Computed values

Within HSE06 hybrid DFT, Pd substituting for Hf in cubic Hf3N4 (space group I-43d) (4.17% Pd) (remark: doubtful: the moment doesn't fit the electron count, so bands are partly filled on this k-mesh) is found to have a calculated largest energy gap near the Fermi level of 0.594 eV, a calculated gap between the highest occupied and lowest unoccupied levels of 0.000 eV, a net spin magnetisation per cell of 1.244 μ_B and a maximum local spin moment of 0.459 μ_B. In the lab, undoped Hf3N4 (I-43d) shows a band gap of 2.05 eV (soft X-ray absorption and emission spectroscopy).

The (11-20) surface of Sc4InGaN2 (space group P-6m2) (4.8 Å film) was studied in DFT-LDA, where its calculated band-gap energy equals 0.00 eV.

The (010) surface of InAl2Sb3 (space group Cc) (13.3 Å film) was studied in HLE17, where its E_vac − E_VBM equals 5.86 eV.

Within GGA-PBEsol, a (100) film of TiMn2Ga3 (about 8 Å thick ({110} on the underlying tetragonal axes), with Al for the outermost Ga) is found to have a total magnetic moment per atom of 0.73 μB/atom.